First-principles data

Task: estimate the PBEsol result for monoclinic indium aluminum nitride (InAl₂N₃) in Cm (+2% biaxial strain in the (010) plane).
Answer: longest N bond length in the first coordination shell 2.181 angstrom and strain component in the direction normal to (010) -1.276 %

Task: estimate the r²SCAN result for BaMnSb2 in I4/mmm.
Answer: largest local magnetic moment (spin contribution) 4.154 μB
When it is measured, the ordered moment is 3.95 μB (for Mn, at 4 K, by neutron diffraction, on a single crystal).

Q: What does LDA give for InGaAl2O6 in R3 (+3% uniaxial strain along [11-20]) (remark: doubtful)?
A: The hole eff. mass (directional harmonic avg.) is 1.628 m_0.

Task: estimate the HSE06@PBE result for monoclinic InAlB₂N₄ in Pm (+2% biaxial strain in the (010) plane).
Answer: calculated bandgap energy 1.68 eV

Q: What does PET-OMat-S (machine-learned potential) give for cubic CaTiO₃?
A: The speed of sound (longitudinal, polycrystalline) is 8.957 km/s, the speed of sound (shear waves, polycrystal) is 5.133 km/s and the elastic Debye temperature θD is 746.6 K.
Measurements on CaTiO3 (Pnma) find a Debye temperature of 750 K (calorimetric, from low-temperature heat capacity). Measurements on CaTiO3 (orthorhombic, Pnma) find a longitudinal speed of sound of 8.84 km/s (polycrystal). Measurements on CaTiO3 (perovskite, Pnma) find a transverse speed of sound of 5.07 km/s (isotropic aggregate value).

Task: estimate the PBEsol result for tetragonal cesium potassium magnesium telluride (CsKMgTe₂) in P-4m2.
Answer: lattice parameter along the a axis 5.169 angstrom, cell length c 7.631 angstrom, crystallographic density Dx 3.678 g/cm³ and average nearest-neighbor distance 3.179 angstrom

Task: estimate the PBE result for orthorhombic Zn₅SSe₃Te in Imm2 (-0.8% biaxial strain in the (001) plane) (remark: without LO-TO splitting).
Answer: highest phonon wavenumber at q = 0 (without LO–TO splitting) 281 1/cm

Q: What does PBEsol give for hexagonal CuIn₃ intermetallic in P6₃/mmc?
A: The crystallographic density Dx is 7.820 g/cm³, the average nearest-neighbor distance is 2.825 angstrom, the lattice parameter along the a axis is 6.778 angstrom, the cell length c is 4.355 angstrom and the shortest Cu nearest-neighbor distance is 2.825 angstrom.

Q: What does PBE give for orthorhombic PbRuO₃Se in Amm2?
A: The DOS near EF (about ±0.2 eV) is 0.552 states/eV per atom, the electron spin polarization in an energy window around EF is 24.18 % and the largest local magnetic moment (spin contribution) is 0.928 μB.

Task: estimate the HSE06@PBE result for MgO in Fm-3m.
Answer: calculated bandgap energy 6.24 eV
When it is measured, the band gap is 7.8 eV.

Q: What does PBE+U give for orthorhombic LiNiGeO₄ in Cmcm?
A: The largest local magnetic moment (spin contribution) is 1.710 μB.

Q: What does r2SCAN+rVV10 give for monoclinic In₃B₄N₇ in Cm (at 2 GPa)?
A: The lattice parameter along the a axis is 7.780 angstrom, the cell length b is 6.147 angstrom, the cell length c is 7.744 angstrom, the crystallographic density Dx is 5.006 g/cm³ and the average nearest-neighbor distance is 1.570 angstrom.

Q: What does PET-MAD-S 1.6 (machine-learned potential) give for tetragonal TiNbCN in P4/mmm (on the lattice of HfNbCN)?
A: The lowest zone-center optical phonon frequency (negative if imaginary) is 129.8 1/cm.

Task: estimate the PBE result for TiGeSi2N4O2 in P1 (+1% uniaxial strain along [010]).
Answer: longest Ge bond length in the first coordination shell 1.860 angstrom and strain averaged over the two transverse directions -0.296 %

Q: What does LDA give for orthorhombic RbOH in Cmcm (+4.5% shear strain between [010] and [001])?
A: The hole eff. mass (directional harmonic avg.) is 1.570 m_0, the energy relative to the unstrained structure is 0.176 meV per atom and the tangential stress is 0.157 GPa.

Task: estimate the MACE-MPA-0 (machine-learned potential) result for tetragonal lithium calcium bismuth oxide (LiCa₂BiO₄) in P4/mmm (remark: without LO-TO splitting).
Answer: highest phonon wavenumber at q = 0 (without LO–TO splitting) 527 1/cm